Calculated properties

Ca2SrTe3 (space group P-3m1, #164) was studied in GGA-PBEsol, where its calculated bandgap energy equals 1.40 eV.
Within GGA-PBEsol, Hg2PbMgS4 (space group Cm, #8) is found to have a ⟨d⟩ from the Pb site to its 4 NNs of 2.800 Å.
Within HSE03, Sc4PSe3 (space group Pm-3m, #221) ((111) plane strained biaxially by +2%) (remark: without LO-TO splitting) is found to have a top zone-centre optical mode of 283 1/cm.
SnIn2 (space group C2/m, #12) was studied in r²SCAN (remark: without LO-TO splitting), where its top zone-centre optical mode equals 109 1/cm.
LaPt3Ga4 (space group P4/mmm) was studied in GGA-PBEsol (remark: without LO-TO splitting), where its top zone-centre optical mode equals 204 1/cm.
Within LDA, In3Ga2P3Bi2 (space group R3m) (on the lattice of In3Ga2P3Sb2) is found to have a density of electronic states g(E) within roughly 0.2 eV on either side of the Fermi level of 0.137 states/eV per atom.
FeIn2 (space group Fmmm) (on the lattice of FeSn2) was studied in PBEsol+DMFT, where its maximum dynamically screened moment of a d shell in the paramagnetic state equals 1.546 μ_B, its largest unscreened (instantaneous) d-shell local moment equals 2.182 μ_B and its ratio of the quasiparticle effective mass to the band mass equals 3.763.
Within LDA, CuTi3N2 (space group P6_3/mmc, #194) is found to have a density of electronic states g(E) within roughly 0.4 eV on either side of the Fermi level of 0.631 states/eV per atom.
Within HSE, In2BNSb2 (space group Cm, #8) is found to have a density of electronic states g(E) within roughly 0.2 eV on either side of the Fermi level of 0.140 states/eV per atom.
Within rMS-RPBEl, ordered Sr2.5Ca0.5MgAg2 (space group I4/mmm, #139) (remark: doubtful: it includes the strain energy of another functional's geometry) is found to have a formation energy of -0.13 eV/atom.
Measurements on SrO (Fm-3m) find a volume of 17.18 Å³/atom (diffraction). SrO (space group P6_3/mmc, #194) was studied in GGA-PBEsol, where its volume equals 16.6 A^3/atom.
Within DD-RSH-CAM, Ba2AgP (space group R-3m) is found to have a calculated bandgap energy of 1.22 eV.
InZnPtTi (space group F-43m, #216) (constrained to the TiNiZnIn lattice) was studied in HSE, where its calculated bandgap energy equals 0.00 eV.
Within GGA-PBEsol, ScWN3 (space group Ama2) is found to have a directional harmonic mean hole mass ⟨1/mh*⟩⁻¹ of 0.710 m_e, a Hill shear modulus of 65.14 GPa, a Hill-averaged Young's modulus of 169.4 GPa, a polycrystalline Poisson's ratio ν (Hill average) of 0.300 and a polycrystalline P-wave velocity of 5.750 km s⁻¹.
Within LDA, Ti5Rh3 (space group P4/mmm) is found to have a density of electronic states g(E) within roughly 0.2 eV on either side of the Fermi level of 0.790 states/eV per atom.
In4NAs2Sb (space group R3m, #160) was studied in PET-OMAD-S (machine-learned potential), where its formation energy equals 0.08 eV/atom.
LiPd2In (space group Fm-3m) was studied in GGA-PBEsol, where its volume equals 15.2 A^3/atom.
Bi2SrO4 (space group C2/m, #12) (uniaxially strained by -1% along [001]) was studied in rVV10, where its strain energy Es equals 0.174 meV/atom and its uniaxial stress σ (positive in tension) equals -0.307 GPa.
wolframite-type NbScO4 (space group P2/c, #13) was studied in r²SCAN+D3(BJ), where its lowest zone-centre optic mode frequency (negative when imaginary) equals 142.1 1/cm, its average electronic part of the relative permittivity equals 4.986 and its n∞ (orientational average) equals 2.233.
Experiment gives SiC (cubic, F-43m) a smallest direct gap of 6.0 eV (300 K). Within B1WC, SiC (space group P4_2/mnm, #136) is found to have a calculated Eg^dir of 3.875 eV.
Within r²SCAN, β-ZrSi (space group Cmcm) (+2.4% uniaxial strain along [010]) (remark: without LO-TO splitting) is found to have a top zone-centre optical mode of 395 1/cm.
SnAgZn2Pd4 (space group P4/mmm, #123) was studied in GAM (remark: doubtful: it relaxed to a cell whose proportions differ from the given one's by over 8%), where its volume equals 16.5 A^3/atom.
Within GGA-PBEsol, L21 AlFeCo2 ((001) plane strained biaxially by -1%) is found to have a volume of 11.0 A^3/atom.
Within r²SCAN, CrGa2 (space group P6/mmm) is found to have a magnetization M of 1.11 Bohr magnetons per atom.